crystal & symmetry & functional & average volume per atom [Å³/atom] & experiment \\
\hline
Sn$_4$Ni$_3$ & No. 12 & revPBE & 18.7 & volume = 17.86 Å³/atom (diffraction) \\
cubic cerium dioxide & - & PBE+D3 & 13.4 & volume = 13.20 Å³/atom (diffraction) \\
cubic Laves phase Al$_2$Sc & - & r2SCAN+D4 & 17.8 & - \\
Heusler Mn2VAl & Fm-3m & r2SCANh & 14.5 & - \\
ZnAs & Pbca & BEEF-vdW & 20.7 & volume = 19.46 Å³/atom (100 K, diffraction) \\
α-zirconium tungstate & - & BEEF-vdW & 18.3 & volume = 17.44 Å³/atom (diffraction) \\
LuCoC2 & Amm2 & vdW-DF2 & 12.2 & - \\
rhombohedral TiF3 & R-3c & r2SCAN0 & 14.3 & volume = 14.53 Å³/atom (diffraction) \\